First-principles data

DFT-r2SCAN gives Au4CuGaAs in P4/mmm, tetragonal an average volume per atom of 17.6 A^3/atom.
DFT-HSE06 gives NiCuP2 in P-3m1, trigonal an average volume per atom of 13.3 A^3/atom.
Experiment gives unstrained CdS (F-43m) a volume of 24.81 Å³/atom (diffraction). WC predicts that zincblende cadmium sulphide in F-43m, cubic (+3% (111) biaxial strain) has an average volume per atom of 25.7 A^3/atom.
PET-OMAD-S (machine-learned potential) predicts that Ca2CdSi in Fm-3m, cubic has an average volume per atom of 24.2 A^3/atom.
As measured, YAlO3 (P63/mmc) has a volume of 12.34 Å³/atom (diffraction). DFT-PBEsol gives yttrium orthoaluminate (YAlO3) in R-3, rhombohedral an average volume per atom of 11.2 A^3/atom.
DFT-HSE06 predicts that Ag2HgGeTe4 in I-4 (+0.75% biaxial strain in the (001) plane) has an average volume per atom of 32.6 A^3/atom.
PET-OMat-S (machine-learned potential) gives Sr2CuAgP2 in P-6m2, hexagonal an average volume per atom of 22.5 A^3/atom.
BLYP+D3(BJ) gives CaBi2O6 in P-31m (-1% biaxial strain in the (0001) plane) an average volume per atom of 15.2 A^3/atom.
r²SCAN+D3(BJ) gives wolframite-type ScTaO4 in P2/c (+1% uniaxial strain along [100]) an average volume per atom of 11.6 A^3/atom.
DFT-r2SCAN gives BeHg4Se5 in I-4, tetragonal (+2% (001) biaxial strain) an average volume per atom of 26.7 A^3/atom.
MS0 predicts that Ti4InN2S in P-6m2 has an average volume per atom of 13.3 A^3/atom.
DFT-r2SCAN predicts that MgHgTe2 in Pmn21, orthorhombic has an average volume per atom of 34.6 A^3/atom.
DFT-PBEsol predicts that CsZn4BiAs2 in P4/mmm (at 1 GPa) has an average volume per atom of 23.7 A^3/atom.
OFR2 gives MgScInGa in Pmmm, orthorhombic an average volume per atom of 19.4 A^3/atom.
When TaO (Fm-3m) is measured, the volume is 10.50 Å³/atom (diffraction). DFT-r2SCAN gives tantalum monoxide (TaO) in R-3m, rhombohedral an average volume per atom of 11.1 A^3/atom.
Experiment gives unstrained KH (Fm-3m) a volume of 23.15 Å³/atom (diffraction). PBE0 gives CsCl-type KH in Pm-3m (+1.2% biaxial strain in the (001) plane) an average volume per atom of 20.0 A^3/atom.
r²SCAN+D3(BJ)-ATM predicts that InSb3STeSe4 in Cm, monoclinic has an average volume per atom of 28.1 A^3/atom.
DFT (LDA) gives SnGe3 in P3m1, trigonal an average volume per atom of 25.0 A^3/atom.
TPSS gives CaGaSiN in P4/nmm, tetragonal an average volume per atom of 17.0 A^3/atom.
DFT-r2SCAN predicts that GaAl2B2Sb5 in R3m (-1.5% uniaxial strain along [0001]) has an average volume per atom of 24.5 A^3/atom.
Measurements on unstrained CsF (Fm-3m) find a volume of 27.11 Å³/atom (diffraction). PET-OMAD-S (machine-learned potential) predicts that rocksalt cesium fluoride (+1.6% [001] uniaxial strain) has an average volume per atom of 26.5 A^3/atom.
DFT-r2SCAN predicts that LaNi2PN in Cmcm, orthorhombic has an average volume per atom of 13.7 A^3/atom.
mBEEF gives Ti2GaGe3 in Amm2, orthorhombic (+2.4% (001) biaxial strain) an average volume per atom of 16.2 A^3/atom.
HISS+SOC gives PdAu2Sn4 in R-3m (+2% uniaxial strain along [0001]) an average volume per atom of 22.7 A^3/atom.